## Bi25O24Cl27 (P1), no spin
r2SCAN+rVV10 results
mean atomic volume: 22 Å^3/atom

## TaOs₆Ir₃ (P2₁/m)
r2SCAN results
mean atomic volume: 14 Å^3/atom

## CsIrTe₂ (R3̄m)
PBE results
magnetic moment per atom: 0.0 μB per atom

## Na₂CuCoF₆ (P2₁/c)
r2SCAN results
volumetric mass density: 4.07 g cm⁻³
energy relative to competing phases: 7 meV atom⁻¹

## Mn₂GaN₄ (Fd3̄m)
r2SCAN results
enthalpy of formation: -0.4 eV atom⁻¹

## Ca2MnCoSi2 (P4/nmm)
r2SCAN results
magnetic moment per atom: 0.0 μB per atom

## LiHB₂O₄ (Pc)
r2SCAN results
magnetic moment per atom: 0.0 μB per atom

## SrB₂O₃F₂ (P6₃cm)
G0W0 with the Bethe-Salpeter equation (from r2SCAN) results
calculated optical energy gap from BSE on top of G0W0: 10.00 eV
G0W0-BSE energy of the first direct exciton: 10.04 eV
calculated exciton binding energy Eb accounted for in the optical band gap: 0.86 eV

## IrZn (R3̄m)
r2SCAN results
magnetic moment per atom: 0.0 μB per atom

## MnRh₃Si₂ (P2₁/m)
r2SCAN results
magnetic moment per atom: 0.0 μB per atom

## ScPO₄ (F4̄3m)
r2SCAN results
enthalpy of formation: -3.0 eV atom⁻¹

## PbBiCu₄FeS₆ (Pmc2₁)
r2SCAN linear response, Monte Carlo results
AFM transition temperature T_N from linear-response Jij: 208 K

## Gd3MgAu4 (Im-3m)
r2SCAN+rVV10 results
bulk modulus K: 92 GPa

## antifluorite Na2S (Fm-3m)
r2SCAN results
volumetric mass density: 1.88 g cm⁻³
E_coh: 2.98 eV atom⁻¹
lab value: density = 1.856 g/cm³ (cubic, 287 K), cohesive energy = 207.4 kcal/mol, or 2.998 eV per atom (antifluorite)

## Sb (P3̄m1)
r2SCAN+rVV10 results
mean atomic volume: 34 Å^3/atom
lab value: Sb (R-3m): volume = 30.20 Å³/atom (diffraction)

## Th₂Au₂In (P4/mbm)
r2SCAN results
enthalpy of formation: -0.7 eV atom⁻¹

## K₃InBr₄ (R3m)
r2SCAN+rVV10 results
calculated band-gap energy: 2.4 eV

## Rb₄NaYO₄ (P2₁2₁2)
r2SCAN results
magnetic moment per atom: 0.0 μB per atom

## La₂BrCl₂ (C2/m)
HSEsol results
mean atomic volume: 31 Å^3/atom

## Li₇U₂N₆ (Cmmm)
r2SCAN results
enthalpy of formation: -1.0 eV atom⁻¹

## La₂FeO₂S₂ (Pccm), double counting: following, kelvin: 600
PBEsol+DMFT at 600 K results
magnetic-ion contribution to the states at the poorer edge of that gap: 61 %

## Ag2HgO2 (P43212)
HSE06 results
calculated minimum direct band gap: 1.39 eV

## CsNaSiAs₂ (Cmme)
PBE results
mean atomic volume: 31 Å^3/atom

## monoclinic Cu₂SnS₃
r2SCAN+rVV10 results
magnetic moment per atom: 0.0 μB per atom

## AlPS4 (I222)
HSE06 results
calculated band-gap energy: 3.5 eV

## kieserite-type FeSO₄·H₂O
a test of r2SCAN+U's magnetic order (no splitting calculated) results
average altermagnetic splitting ⟨ΔE⟩ from HSE06: 0.000 eV

## AlHTe (I-4)
r2SCAN results
magnetic moment per atom: 0.0 μB per atom

## Sr₂ZnPN (P6₃/mmc)
r2SCAN results
mean atomic volume: 21 Å^3/atom

## LiBaBr3 (Pm-3m)
r2SCAN+rVV10 results
mean atomic volume: 27 Å^3/atom

## C2HO2NS2 (P21/c)
r2SCAN+D4 results
magnetic moment per atom: 0.0 μB per atom

## NbMoSi₄ (P6₄22)
r2SCAN results
volumetric mass density: 5.99 g cm⁻³
energy relative to competing phases: 28 meV atom⁻¹
E_coh: 5.60 eV atom⁻¹
DOS at EF: 0.25 per eV per atom

## SrNi (P6₃/mmc)
r2SCAN results
bulk modulus K: 32 GPa